First-principles data

Within EAM (force field), intermetallic CoCu4 (P-1) is found to have a B0 of 131 GPa.

ordered Sn0.5Ge0.5 (F-43m) (at 4.5 GPa) was studied in DFT (PBE) (remark: without LO-TO splitting), where its top zone-centre optical mode equals 242 1/cm.

Within GFN1-xTB (tight binding), Ge2C3 (R-3m) (at 1.5 GPa) is found to have a V/N of 11.2 Å³ per atom.

Within DFT (PBE), cubic CsPbF3 (Pm-3m) (at 2 GPa) is found to have an elastic tensor component C44 of 10.45 GPa, an isotropic Poisson ratio (VRH) of 0.335, a longitudinal acoustic velocity (polycrystalline average) of 3.510 km/s, a vt (polycrystal) of 1.749 km/s and a Debye characteristic temperature from elastic data of 207.1 K.

SiO2 (P6_222) was studied in mBJ, where its electron band mass equals 0.57 m₀. In experiments on SiO2 (amorphous), the electron mass is 0.5 m_e (film, tunnelling effective mass, thermally grown thin oxide, Fowler-Nordheim tunnelling).

ordered In0.75Ga0.25As0.75P0.25 (Amm2) was studied in r2SCAN+D3(BJ)-ATM, where its G_Hill equals 33.78 GPa, its isotropic Young's modulus in the Voigt–Reuss–Hill (VRH) scheme equals 86.45 GPa, its isotropic Poisson ratio (VRH) equals 0.280, its empirically estimated Vickers hardness equals 5.101 GPa and its longitudinal acoustic velocity (polycrystalline average) equals 4.546 km/s.

hafnium vanadium molybdenum nitride (HfV2MoN4) (P2/m) was studied in SevenNet-l3i5 (machine-learned potential), where its min. optical phonon freq. at Γ (imag. as negative) equals -161.0 1/cm.

Within GLLB-SC, tin zinc telluride (SnZnTe2) (R3m) is found to have an electron band mass of 0.33 m₀.

Within MACE-MPA-0 (machine-learned potential), Zn2SbBr (R-3m) is found to have a V/N of 23.5 Å³ per atom.

Within WC, a 2D slab of Sc2SSeTe is found to have a computed smallest direct gap of 1.298 eV.

Al4AsSb3 (Cmmm) was studied in DFT (PBE), where its electronic DOS in a window of about ±0.2 eV centered on the Fermi energy equals 0.467 states/eV per atom.

A 2D slab of AlBAs2 (on the lattice of AlBP2) was studied in DFT (PBEsol), where its mean nearest-neighbour (NN) spacing equals 1.976 Å, its thickness between the outermost atoms equals 0.000 Å and its As-site bond distance averaged over the first neighbor shell equals 1.919 Å.

hexagonal GeO2 (+1.2% biaxial strain in the (0001) plane) was studied in PET-OMat-S (machine-learned potential), where its V/N equals 14.6 Å³ per atom. When unstrained GeO2 (P3221) is measured, the volume is 13.53 Å³/atom (diffraction).

Within PBE+U, silver iron manganese oxide (Ag2FeMn3O8) (Pmc2_1) is found to have a largest on-site spin moment of 4.270 μB.

hieratite (K2SiF6) (+1.6% uniaxial strain along [001]) was studied in PBE+D3, where its V/N equals 15.1 Å³ per atom. Experimentally, unstrained K2SiF6 (Fm-3m) has a volume of 14.99 Å³/atom (diffraction).

gallium aluminum oxide (GaAlO3) (Cm) was studied in DFT (PBE), where its computed energy band gap equals 2.95 eV. As measured, GaAlO3 (alloy, R-3c) has a band gap of 6.45 eV (film, XPS energy-loss onset).

GeSi2N4 (P21/m) (at 5 GPa) was studied in GFN1-xTB (tight binding), where its V/N equals 11.5 Å³ per atom.

tungsten oxide (WO3) (Pm-3m) (+2.4% biaxial strain in the (001) plane) was studied in DFT (LDA), where its min. optical phonon freq. at Γ (imag. as negative) equals -366.1 1/cm.

intermetallic MoCo (Pm-3m) was studied in DFT (r2SCAN), where its electronic DOS in a window of about ±0.2 eV centered on the Fermi energy equals 0.763 states/eV per atom, its mean Fermi speed equals 5.054 10⁵ m/s, its spin polarisation of the electronic states near the Fermi level equals 17.72 %, its largest on-site spin moment equals 1.836 μB and its relative total energy (P4/mmm phase taken as zero) equals 34.25 meV atom⁻¹.

Within DFT (PBEsol), ordered Mg0.25Cd0.5Zn0.25O (P3m1) is found to have a unit cell dimension a of 3.400 Å, a unit cell dimension c of 11.11 Å, a ρ of 5.652 g/cm^3 and a mean nearest-neighbour (NN) spacing of 2.038 Å.

ordered Si2.25Ge0.75N4 (P1) (-0.5% biaxial strain in the (100) plane) was studied in DFT (r2SCAN), where its static k value equals 8.0.

Within DFT (LDA), ZnGeS2 (P4mm) is found to have an electronic DOS in a window of about ±0.2 eV centered on the Fermi energy of 0.183 states/eV per atom and a mean Fermi speed of 5.141 10⁵ m/s.

MgGa2Sb2 (R-3m) was studied in DFT (PBE), where its formation energy equals -0.14 eV atom⁻¹.

Pt2In3Ga (P-4m2) was studied in DFT (PBE), where its formation energy equals -0.48 eV atom⁻¹.

cadmium zinc oxide (CdZn6O7) (Imm2) was studied in DFT (PBEsol), where its unit cell dimension a equals 3.261 Å, its unit-cell edge length b equals 23.04 Å, its unit cell dimension c equals 4.612 Å, its ρ equals 5.910 g/cm^3, its mean nearest-neighbour (NN) spacing equals 1.987 Å and its shortest O nearest-neighbour distance equals 1.964 Å.

Within DFT (PBEsol), tin hafnium oxide (SnHfO4) (Cmmm) is found to have a G_Hill of 96.16 GPa and an isotropic Young's modulus in the Voigt–Reuss–Hill (VRH) scheme of 249.8 GPa.

Within PET-MAD-S 1.6 (machine-learned potential), tantalum hafnium carbide (TaHfC2) (R-3m) is found to have a V/N of 11.7 Å³ per atom.

Within DFT (PBE), copper manganese oxide (CuMnO2) (P-1) is found to have a largest on-site spin moment of 3.550 μB. Measurements on CuMnO2 (P-1) find an ordered moment of 3.03 μB (triclinic low-temperature crednerite (C-1 setting), for Mn, 4 K, neutron powder diffraction).

Within WC, ordered Mg0.5Zn0.5TiO3 (R3) (+0.5% biaxial strain in the (0001) plane) (remark: doubtful) is found to have an orientationally averaged effective hole mass (harmonic average) of 2.078 m₀.

TiAl2 (Cmmm) (+2.4% uniaxial strain along [100], other dimensions held) was studied in WC, where its electronic DOS in a window of about ±0.2 eV centered on the Fermi energy equals 0.475 states/eV per atom.

Within TPSS, niobium vanadium tin germanide (Nb3V3SnGe) (Pmm2) (-2.4% uniaxial strain along [010]) is found to have an electronic DOS in a window of about ±0.2 eV centered on the Fermi energy of 1.291 states/eV per atom.

Ca3SiGe5 (R3) (-1.6% biaxial strain in the (0001) plane) was studied in DFT (PBE), where its V/N equals 23.0 Å³ per atom.